Simulation summary

Crystal & Symmetry & System & measured & Method & Remark & Result \\
\hline
Mo (molybdenum) & - & - & density 10.2 g/cm³ (bcc, 298 K), cohesive energy 658 kJ/mol (atomisation enthalpy) & r²SCAN & - & mass density 10.19 g/cc; signed distance to the hull of all other phases (positive above) 2 meV atom⁻¹; cohesion energy 5.63 eV atom⁻¹; electronic density of states at the Fermi level N(EF) 0.55 per eV per atom \\
half-Heusler MgPtSb & - & (111) face & - & r²SCAN & - & γ_surf 0.9 J m⁻² \\
TbRhO3 & Pnma & (210) surface & - & r²SCAN+U & - & γ_surf 2.1 J m⁻² \\
Ti3Te4 & No. 176 & - & - & r²SCAN & - & cell volume per atom 27 A^3/atom \\
GeSi2Se6 & No. 15 & - & - & HSE06 & - & calculated electronic band gap 2.0 eV \\
O3-LiMoO2 & - & - & - & derived from the RPA on the volume (on r²SCAN's orbitals) & - & ρ_RPA 6.25 g/cc \\
BiMnO(AsO4) & P-1 & - & - & PBEsol+DMFT at 600 K, paramagnetic & - & maximum DMFT instantaneous local moment √⟨m_z²⟩ 4.87 μ_B; maximum persistent local magnetic moment along one axis in the paramagnetic state (DMFT) 4.85 μ_B; calculated energy gap of the paramagnetic state from dynamical mean-field theory 3.42 eV \\
Sr(OH)Cl & P63mc & (10-10) surface & - & r²SCAN & - & VBM depth below vacuum 6.5 eV \\
BaCaCoN2 & C2/m & - & - & r²SCAN & not an altermagnet & current spin polarization along the optimal direction 0.00 %; maximum altermagnetic splitting ΔE_max 0.00 eV; mean altermagnetic band splitting 0.000 eV \\
Mn5Ir & No. 65 & - & - & r²SCAN & - & mass density 9.20 g/cc; signed distance to the hull of all other phases (positive above) 12 meV atom⁻¹; cohesion energy 4.11 eV atom⁻¹; electronic density of states at the Fermi level N(EF) 0.40 per eV per atom \\
Ba3Sr2Cl10 & R-3m & - & - & HSE06 & - & calculated smallest valence-to-conduction band separation at the same k-point 6.74 eV; mass density 3.34 g/cc; signed distance to the hull of all other phases (positive above) 5 meV atom⁻¹ \\
Li2BeI4 & No. 121 & - & - & AFQMC on cohesion (with the RPA's size correction) & - & auxiliary-field QMC cohesive energy E_coh 2.888 eV atom⁻¹; correlation fraction of the cohesive energy (E_coh^corr/E_coh) 31 % \\
CsCl-type IrGa & No. 221 & compare: structure & volume 13.55 Å³/atom (diffraction), formation enthalpy -86.6 kJ/mol (298 K, direct synthesis calorimetry) & GGA-PBEsol & - & volume V from the PBE functional revised for solids (PBEsol) 13.77 A^3/atom; formation energy calculated with the PBEsol functional -0.399 eV atom⁻¹ \\
ZrSe3 (zirconium triselenide) & No. 11 & - & - & rev-vdW-DF2 & - & mass density 5.71 g/cc; signed distance to the hull of all other phases (positive above) -55 meV atom⁻¹ \\
Bi2GeTe4 & No. 166 & - & volume 29.61 Å³/atom (diffraction) & rev-vdW-DF2 & - & cell volume per atom 33 A^3/atom \\
fluoro-tremolite Ca2Mg5Si8O22F2 & - & - & - & r²SCAN & - & magnetic moment 0.0 μB per atom \\